compound & space group & system & theory & remark & result & experiment \\
\hline
cubic Co4Ni8Zn3Ga & Pm-3m, No. 221 & - & DFT-r2SCAN & - & ΔHf -0.08 eV atom⁻¹ & - \\
Ni3Mo2N4 & P-31m & - & DFT-r2SCAN & - & magnetization M 0.10 μ_B/atom & - \\
rhombohedral TiMo6Mn & R-3m, No. 166 & (41-50) surface plane & DFT-PBEsol & - & E_surf 3.21 J/m^2 & - \\
NdPd3H4 & C2 & - & r²SCAN+rVV10 & - & volume per atom 10.8 Å^3/atom & - \\
monoclinic In3C & P21/m, No. 11 & - & DFT-r2SCAN & - & volume per atom 22.4 Å^3/atom & - \\
DyCrGeO5 & Pbam & - & r²SCAN+U & 4f moments left out & maximum on-site magnetic moment 2.37 μB; magnetization 0.00 T; ferromagnetic stabilization energy relative to the lowest competing magnetic order -38 meV per magnetic atom & - \\
cubic VMnFeGa & F-43m, No. 216 & - & DFT-r2SCAN & - & magnetization M 1.09 μ_B/atom & VMnFeGa (alloy, disordered L2_1-type Heusler, Fe/Mn mixed 50:50, Fm-3m): saturation moment per atom = 0.23 μB (5 K, isothermal magnetization) \\
monoclinic SiO2 & C2, No. 5 & - & r²SCAN+rVV10 & - & bulk elastic modulus 18 GPa & SiO2 (amorphous, vitreous silica): bulk modulus = 37.4 GPa (298 K) \\
monoclinic Mo5O14Cl2 & Cm, No. 8 & - & r²SCAN+rVV10 & - & crystallographic density Dx 4.21 g cm⁻³; crystal binding energy relative to isolated atoms 5.42 eV atom⁻¹ & - \\
monoclinic VB2O4 & C2/c, No. 15 & - & r²SCAN+U & - & maximum on-site magnetic moment 2.18 μB; magnetization 0.00 T; ferromagnetic stabilization energy relative to the lowest competing magnetic order -231 meV per magnetic atom & - \\
orthorhombic CuAuGeSe3 & Fdd2, No. 43 & - & r²SCAN+rVV10 & - & crystallographic density Dx 6.97 g cm⁻³; ΔE vs. competing phases 52 meV atom⁻¹; crystal binding energy relative to isolated atoms 3.54 eV atom⁻¹ & - \\
monoclinic YNiCoO4 & P21/c, No. 14 & - & r²SCAN+U & - & magnetization M 0.00 μ_B/atom & - \\
cubic Al3TiN4 & P-43m, No. 215 & - & DFT-r2SCAN & - & ΔHf -1.41 eV atom⁻¹ & - \\
Sr2Al2TiO7 & P-421m & - & DFT-r2SCAN & - & volume per atom 14.2 Å^3/atom & - \\
ZrAsF & P213 & - & r²SCAN+rVV10 & - & crystallographic density Dx 5.76 g cm⁻³; ΔE vs. competing phases 341 meV atom⁻¹; crystal binding energy relative to isolated atoms 5.37 eV atom⁻¹ & - \\
monoclinic MoO2I2 & C2/c, No. 15 & (010) surface plane & r²SCAN+D4 & - & E_surf 0.20 J/m^2 & - \\
orthorhombic ReIr & Pmma, No. 51 & - & DFT-r2SCAN & - & shear modulus of elasticity 247 GPa; Young's modulus E 616 GPa & - \\
Li2CaPaF8 & I-4 & - & r²SCAN+rVV10 & - & volume per atom 12.4 Å^3/atom & - \\
ScMoN2 & P63/mmc & - & DFT-r2SCAN & - & crystallographic density Dx 6.67 g cm⁻³; ΔE vs. competing phases 100 meV atom⁻¹; crystal binding energy relative to isolated atoms 6.08 eV atom⁻¹; DOS at the Fermi level 0.34 per eV per atom & - \\
monoclinic GdGaO2 & P21/m, No. 11 & - & DFT-r2SCAN & the magnetic order is undecided & magnetization M 0.00 μ_B/atom & - \\
tetragonal ordered FeGa0.2Al0.8 & P4/mmm, No. 123 & - & DFT-r2SCAN & - & energy lowering from the most stable collinear to a spiral spin structure 0.0 meV per magnetic atom; fraction of the spin-twist energy cost canceled by competing exchange interactions 55 %; canting angle from collinear alignment of the spin spiral's closest spins that rotate relative to each other 0.00 deg; turn angle per unit length of the magnetic spiral 0 ° per nm & - \\
tetragonal CuAl2O4 & I41/amd, No. 141 & - & spin-polarised G₀W₀@HSE06 (with r²SCAN+U's spin-orbit coupling added) & - & CBM spin splitting (G0W0+SOC, HSE06 starting point) 0.00 eV; fundamental gap from one-shot GW on top of HSE06 including spin–orbit effects 4.53 eV; offset of the lowest unoccupied d level above the conduction band edge from HSE06-based G₀W₀ including spin-orbit coupling 0.00 eV & - \\
trigonal Li2TcI6 & P-31m, No. 162 & - & DFT-r2SCAN & - & maximum on-site magnetic moment 2.21 μB; magnetization 0.00 T; ferromagnetic stabilization energy relative to the lowest competing magnetic order -31 meV per magnetic atom & - \\
orthorhombic Mg3SbP & Ibca, No. 73 & - & r²SCAN+rVV10 & - & magnetization M 0.00 μ_B/atom & - \\